## monoclinic WTiO5 (space group C2, No. 5)
PET-OMat-S+D3(BJ) (machine-learned potential) results
G_VRH: 77.25 GPa
VRH-averaged elastic modulus E: 193.6 GPa
νH: 0.253
polycrystalline longitudinal sound velocity: 6.003 km s⁻¹
polycrystalline shear wave velocity: 3.451 km s⁻¹
θD^el: 507.0 K

## orthorhombic TiZrGe2 (space group Pmma, No. 51)
PET-OMat-S (machine-learned potential) results
G_VRH: 39.47 GPa
VRH-averaged elastic modulus E: 105.9 GPa
maximum zone-centre vibrational frequency of the computational cell: 276.9 1/cm
νH: 0.341
polycrystalline longitudinal sound velocity: 4.981 km s⁻¹
polycrystalline shear wave velocity: 2.445 km s⁻¹

## rock-salt HfN (space group Fm-3m)
SevenNet-0 (machine-learned potential) results
G_VRH: 93.22 GPa
VRH-averaged elastic modulus E: 251.8 GPa
second-order elastic constant C11: 490.0 GPa
second-order elastic constant C12: 175.7 GPa
second-order elastic constant C44: 64.78 GPa
νH: 0.350
lab value: shear modulus = 141 GPa (isotropic average), Young's modulus = 464 GPa (NaCl type), C11 = 679 GPa (295 K, neutron scattering), C12 = 119 GPa (rock salt), C44 = 150 GPa (295 K, neutron scattering), Poisson's ratio = 0.25 (cubic)

## LiSr3TaO6 (space group R-3c)
r²SCAN+D3(BJ) results
G_VRH: 54.59 GPa
VRH-averaged elastic modulus E: 139.6 GPa
second-order elastic constant C11: 194.0 GPa
second-order elastic constant C12: 84.64 GPa
second-order elastic constant C13: 49.84 GPa